Measurements on Al3Pd2La (P6/mmm) find a volume of 18.51 Å³/atom (diffraction). Calculations on hexagonal Al3Pd2La (P6/mmm, No. 191) with DFT-r2SCAN yield a volume per atom of 19 Å3/atom.
Calculations on monoclinic ZrAu2Cl6 (C2/m, No. 12) with r2SCAN+rVV10 yield a volume per atom of 26 Å3/atom.
Experiment gives Ir3HfB4 (P63/m) a volume of 10.75 Å³/atom (diffraction). Calculations on hexagonal Ir3HfB4 (P63/m, No. 176) with DFT-r2SCAN yield a volume per atom of 11 Å3/atom.
With DFT-r2SCAN, we obtain for orthorhombic BeAgCsS2 (Cmme, No. 67) a volume per atom of 24 Å3/atom.
Calculations on Sr3SbBO3 (P63/mmc) with r2SCAN+rVV10 yield a volume per atom of 21 Å3/atom.
When HgCs2I4 (P21) is measured, the volume is 50.80 Å³/atom (diffraction). With r2SCAN+rVV10, we obtain for monoclinic HgCs2I4 (P21/m, No. 11) a volume per atom of 47 Å3/atom.
Calculations on tetragonal AlSr3O4F (I4/mcm, No. 140) with DFT-r2SCAN yield a volume per atom of 14 Å3/atom.
With DFT-r2SCAN, we obtain for monoclinic La2O2CN2 (C2/m, No. 12) a volume per atom of 15 Å3/atom.